DFT results

| formula | space group | case | observed | theory | remark | result |
|---|---|---|---|---|---|---|
| ScNi₃Ga₂ | #194 | - | - | HISS+SOC | - | computed band gap 0.0 eV |
| InGaAs₂ | #25 | - | - | DFT-r2SCAN | - | D(E) averaged from about 0.2 eV below to about 0.2 eV above EF 0.360 states/eV per atom |
| CuTi2Sb3 | P-4m2 | - | - | r2SCAN+SOC | - | D(E) averaged from about 0.2 eV below to about 0.2 eV above EF 0.709 states/eV per atom |
| CaRh₃Sn₂ | #191 | - | - | DFT (LDA) | - | ΔEf -0.6 eV per atom |
| EuPt | P63/mmc | - | - | DFT-r2SCAN | - | D(E) averaged from about 0.2 eV below to about 0.2 eV above EF 2.910 states/eV per atom; average Fermi velocity 0.669 10⁵ m/s; spin polarization around the Fermi energy 90.89 %; Voigt–Reuss–Hill shear modulus 28.25 GPa; isotropic Young's modulus in the Voigt–Reuss–Hill (VRH) scheme 75.25 GPa; elastic constant C11 100.0 GPa |
| Ca₂OsBiO₆ | #148 | - | - | DFT-PBEsol | doubtful: the cell isn't fully relaxed | reflectance at 589 nm 24.88 %; index of refraction at 589 nm 2.842; k at 589 nm 0.610; index of refraction at 193 nm 1.932; k at 193 nm 1.124 |
| Cu5Ge | C2/m | - | - | DFT-PBEsol | - | ΔEf 0.0 eV per atom |
| face-centered cubic gold | - | - | - | MS1 | - | D(E) averaged from about 0.2 eV below to about 0.2 eV above EF 0.281 states/eV per atom; average Fermi velocity 13.50 10⁵ m/s |
| Sc₃Sb₂Te | #15 | - | - | MACE-MPA-0 (machine-learned potential) | - | volume per atom 26 Å^3/atom |
| Sr₂Ca₂AsBiO | #107 | - | - | DFT-PBEsol | - | electron effective mass 0.18 m₀ |
| Ta₅Nb | #164 | +0.75% axial strain in the [0001] direction | - | DFT-PBEsol | - | volume per atom 18 Å^3/atom |
| MnO | Cm | at 4 GPa | MnO (Fm-3m) at ambient pressure: volume = 10.96 Å³/atom (diffraction) | DFT-PBEsol | - | volume per atom 12 Å^3/atom |
| RaN₂ | #15 | +1.5% biaxial strain parallel to (010) | - | DFT-r2SCAN | - | largest Ra–ligand distance in the first coordination shell 3.131 angstrom; out-of-plane strain ε⊥ for the (010) orientation -1.341 % |
| Y₃Ru₂Pb | #123 | - | - | WC | - | D(E) averaged from about 0.2 eV below to about 0.2 eV above EF 0.606 states/eV per atom |
| Hf₄MoSi₃ | #140 | -0.8% biaxial strain parallel to (110) | - | SevenNet-0 (machine-learned potential) | - | strain-induced change in total energy 1.587 meV per atom; average of the two in-plane principal stresses (tension taken as positive) -1.842 GPa |
| CrCu₂ | #139 | - | - | DFT-r2SCAN | not the ground state; doubtful | volume per atom 11 Å^3/atom |
| Ag₄In₃Sn₃ | #156 | - | - | DFT-r2SCAN | - | D(E) averaged from about 0.2 eV below to about 0.2 eV above EF 0.322 states/eV per atom |
| Ba₂SrRuO₆ | #148 | - | - | DFT-PBEsol | - | ΔEf -2.2 eV per atom |
| C16H4I4N4 | P-1 | at 1.5 GPa | - | rVV10 | - | hole effective mass (harmonic mean over directions) 0.729 m₀ |
| LaLuO₃ (lanthanum lutetium oxide) | #156 | -1.5% axial strain in the [11-20] direction | unstrained LaLuO3 (perovskite, Pnma): optical gap = 5.6 eV | AM05 | - | computed band gap 4.1 eV |
| He (helium) | #225 | pressure: 4.5 GPa | - | DFT (LDA) | - | computed band gap 17.2 eV |
| Cd₂Sn₂HgTe₅ | #2 | P-1 ordering, 44% unlike pairs | - | DFT-r2SCAN | - | D(E) averaged from about 0.4 eV below to about 0.4 eV above EF 0.250 states/eV per atom; energy difference ΔE with respect to the C2/m ordered configuration -0.664 meV per atom |
| MgSn3PbSe5 | Cm | +1% uniaxial strain along [001], other dimensions held | - | optB88-vdW | - | computed band gap 0.3 eV |
| TiSi₃O₈ | #10 | +1% biaxial strain parallel to (001) | - | revTPSS | - | volume per atom 9 Å^3/atom |
| Ge₂Ga₂Te₅ | #164 | - | - | r2SCAN+rVV10 | - | volume per atom 27 Å^3/atom |
| CsNa₂Bi | #225 | same cell size and shape as CsNa₂Sb | - | evGW0@r2SCAN | - | computed minimum direct energy gap 1.307 eV |
| TiV3C3 | R3m | - | - | PET-MAD-S 1.6 (machine-learned potential) | - | Voigt–Reuss–Hill shear modulus 102.0 GPa; isotropic Young's modulus in the Voigt–Reuss–Hill (VRH) scheme 262.4 GPa; elastic constant C11 424.5 GPa; elastic constant C12 104.6 GPa; elastic constant C13 103.5 GPa; elastic constant C33 375.8 GPa |
| L12 TiPt₃ | - | -3% axial strain in the [110] direction | unstrained TiPt3 (Pm-3m): volume = 14.80 Å³/atom (diffraction) | LAK | - | volume per atom 15 Å^3/atom |
| Ge₂Sn₂STe₃ | #123 | - | - | WC | - | volume per atom 28 Å^3/atom |
| MoS2 | P-6m2 | +1.5% biaxial strain in the (0001) plane | - | rVV10 | - | computed band gap 0.9 eV |
| Nb₄Al₂CN | #162 | - | - | PET-OMat-S (machine-learned potential) | - | lowest optical phonon frequency at Γ (imaginary shown as negative) 79.13 cm-1 |
| CaCN₂ (calcium cyanamide) | #194 | - | - | PET-MAD-S 1.6 (machine-learned potential) | - | Voigt–Reuss–Hill shear modulus 24.91 GPa; isotropic Young's modulus in the Voigt–Reuss–Hill (VRH) scheme 66.52 GPa; elastic constant C11 91.99 GPa; elastic constant C12 33.02 GPa; elastic constant C13 50.94 GPa; elastic constant C33 203.5 GPa |